cubic ordered AlSb₀.₇₅As₀.₂₅ [P4̄3m] was studied in HSE06 hybrid DFT, where its computed smallest valence-to-conduction band separation at the same k-point equals 1.57 eV and its computed band gap with SOC equals 1.22 eV.

tetragonal ordered Mg₀.₂₅Hg₀.₅Zn₀.₂₅Te [I4̄2m] was studied in HSE06 hybrid DFT, where its computed smallest valence-to-conduction band separation at the same k-point equals 1.21 eV.

trigonal BaY₆Si₃B₆O₂₄F₂ [P3m1] was studied in HSE06 hybrid DFT, where its computed smallest valence-to-conduction band separation at the same k-point equals 7.12 eV, its computed band gap with SOC equals 7.10 eV, its mass density equals 4.49 g/cm3 and its decomposition energy (negative if stable) equals 8 meV atom⁻¹.

Within rev-vdW-DF2, rhombohedral SnSb₂Te₄ [R3̄m] is found to have a computed smallest valence-to-conduction band separation at the same k-point of 0.07 eV.

tetragonal In₂TeS₄ [I4/m] was studied in HSE06 hybrid DFT, where its computed smallest valence-to-conduction band separation at the same k-point equals 2.63 eV and its computed band gap with SOC equals 2.44 eV.

Within HSE06 hybrid DFT, orthorhombic Li₂CdCl₄ [Imma] is found to have a computed smallest valence-to-conduction band separation at the same k-point of 5.17 eV.

Within HSE06 hybrid DFT, tetragonal Cu₂ZnSiTe₄ [I4̄] is found to have a computed smallest valence-to-conduction band separation at the same k-point of 1.48 eV and a computed band gap with SOC of 1.04 eV. Experimentally, Cu2ZnSiTe4 (stannite, I-42m) has a band gap of 1.47 eV (300 K, direct). Experimentally, Cu2ZnSiTe4 (tetragonal, I-42m) has a band gap of 1.47 eV.

monoclinic SrGa₂O₄ [P2₁/c] was studied in HSE06 hybrid DFT, where its computed smallest valence-to-conduction band separation at the same k-point equals 4.93 eV and its computed band gap with SOC equals 4.93 eV. In the lab, SrGa2O4 (phase not stated) shows an optical gap of 4.7 eV (optical absorption).

Cu2SiSeS2 [Imm2] was studied in r²SCAN+rVV10, where its computed smallest valence-to-conduction band separation at the same k-point equals 0.58 eV.

triclinic BiMnVO₅ [P1̄] was studied in HSE06 hybrid DFT, where its computed smallest valence-to-conduction band separation at the same k-point equals 2.91 eV. Measurements on it find a band gap of 1.8 eV (powder, diffuse reflectance).

orthorhombic As₂SO₆ [P2₁2₁2] was studied in HSE06 hybrid DFT, where its computed smallest valence-to-conduction band separation at the same k-point equals 6.01 eV.

monoclinic InTe₂Se [P2₁/c] was studied in HSE06 hybrid DFT, where its computed smallest valence-to-conduction band separation at the same k-point equals 0.94 eV and its computed band gap with SOC equals 0.85 eV.

Within HSE06 hybrid DFT, orthorhombic InGaGeS [I2₁2₁2₁] is found to have a computed smallest valence-to-conduction band separation at the same k-point of 0.94 eV and a computed band gap with SOC of 0.87 eV.

orthorhombic Tl₃TaSe₂S₂ [Fmm2] was studied in HSE06 hybrid DFT, where its computed smallest valence-to-conduction band separation at the same k-point equals 2.56 eV.

Within HSE06 hybrid DFT, monoclinic CaAgO₂ [C2/m] is found to have a computed smallest valence-to-conduction band separation at the same k-point of 0.84 eV and a computed band gap with SOC of 0.56 eV.

Within HSE06 hybrid DFT, orthorhombic perovskite BaPbO₃ is found to have a computed smallest valence-to-conduction band separation at the same k-point of 0.53 eV.